Simulation summary

DFT (r2SCAN) run on CuIn8 in #139, under an applied pressure of 2 GPa finished: volume per atom = 23 Å3/atom
r2SCAN+D3(BJ) run on C10H12N2 in #9, under an applied pressure of 0.5 GPa finished: volume per atom = 8 Å3/atom [measured: C10H12N2 (Cc) at ambient pressure: volume = 8.86 Å³/atom (100 K, diffraction)]
DFT-PBEsol run on ζ-V4C3 finished: volume per atom = 10 Å3/atom
hybrid DFT (HSE06) run on Au6CdBi in #25 finished: volume per atom = 19 Å3/atom
DFT-PBEsol run on GaAl4BAs6 in #156 finished: volume per atom = 21 Å3/atom
DFT (LDA) run on Fe3In in #194, parallel magnetic moments finished: volume per atom = 13 Å3/atom
DFT (r2SCAN) run on LiHgSeH in #166 finished: volume per atom = 19 Å3/atom
DFT (r2SCAN) run on Cu2GaScS4 in #82 finished: volume per atom = 20 Å3/atom
DFT (LDA) run on FeIr2 in P-3m1, spins parallel finished: volume per atom = 13 Å3/atom
hybrid DFT (HSE06) run on pyrite-type SiN2, (001) in-plane biaxial strain of -1.2% finished: volume per atom = 7 Å3/atom
DFT-PBEsol run on cubic HgTe in #216, (110) in-plane biaxial strain of -1% finished: volume per atom = 34 Å3/atom [measured: unstrained HgTe (F-43m): volume = 33.50 Å³/atom (diffraction)]
DFT (r2SCAN) run on ScPdCu3Ni in #160, (0001) in-plane biaxial strain of +0.5% finished: volume per atom = 13 Å3/atom
PET-OMat-S (machine-learned potential) run on Co2CuSi2 in R3m finished: volume per atom = 11 Å3/atom
DFT-PBEsol run on BaBF5 in #31 finished: volume per atom = 13 Å3/atom
DFT (r2SCAN) run on Ba2FePbO6 in #225 (remark: not the ground state) finished: volume per atom = 14 Å3/atom
PET-OMat-S+D3(BJ) (machine-learned potential) run on C8H6S2 in #14, uniaxially strained by -1.5% along [001] finished: volume per atom = 12 Å3/atom [measured: unstrained C8H6S2 (P21/c): volume = 11.96 Å³/atom (173 K, diffraction)]
DFT (r2SCAN) run on LaCoIn4 in #63 finished: volume per atom = 23 Å3/atom
r2SCAN+rVV10 run on Sc3Te2Se2 in #12 finished: volume per atom = 25 Å3/atom
HISS run on NbPt2 in Immm finished: volume per atom = 16 Å3/atom [measured: volume = 15.60 Å³/atom (diffraction)]
PET-OMAD-S+D3(BJ) (machine-learned potential) run on C2H4S2 in #33 (remark: doubtful: it relaxed to a cell whose proportions differ from the given one's by over 8%) finished: volume per atom = 12 Å3/atom
HSE06+D3 run on C8H6Se2 in #14 finished: volume per atom = 13 Å3/atom
DFT (LDA) run on CdZnS2 in #123 finished: volume per atom = 17 Å3/atom
EAM (force field) run on Pd5Pt4 in #12 finished: volume per atom = 15 Å3/atom
PET-OMat-S (machine-learned potential) run on Ge3Si2C in #8, (001) in-plane biaxial strain of +2% finished: volume per atom = 18 Å3/atom
DFT (r2SCAN) run on Sr2SnCl8 in C2/m finished: volume per atom = 28 Å3/atom
r2SCAN+D3(BJ) run on C10H9N3 in #2, under an applied pressure of 1 GPa finished: volume per atom = 9 Å3/atom [measured: C10H9N3 (P-1) at ambient pressure: volume = 10.40 Å³/atom (200 K, diffraction)]
hybrid DFT (HSE06) run on FeCo3Si2 in C2/m, at 2.5 GPa (remark: doubtful) finished: volume per atom = 11 Å3/atom
DFT (r2SCAN) run on Be2Ge2PSbAs2 in Pm, P1 order with 50% unlike pairs finished: volume per atom = 21 Å3/atom
MS-PBEl run on Ca2ScAsO6 in #225 finished: volume per atom = 12 Å3/atom
r2SCAN+rVV10 run on TiSnPtS6 in #156, (0001) in-plane biaxial strain of +1.6% finished: volume per atom = 21 Å3/atom
DFT (LDA) run on AlGa in #166, (0001) in-plane biaxial strain of -1% (remark: doubtful: the k-mesh, or the interpolation on it, may be too coarse) finished: volume per atom = 16 Å3/atom
DFT-PBEsol run on Sc2PdRh in #123 finished: volume per atom = 17 Å3/atom